With PBE, we obtain for Cd2CaAs2 (P-3m1) a cell length a of 4.454 Å, a c of 7.228 Å, a D_calc of 5.545 g cm⁻³, a mean distance to the closest neighbouring atom of 2.809 Å and a minimum atomic pair distance r_min of 2.741 Å. In the lab, it shows a = 4.391, c = 7.184 Å (diffraction) and a density of 5.74 g/cm³ (CaAl2Si2 type, X-ray density, X-ray diffraction).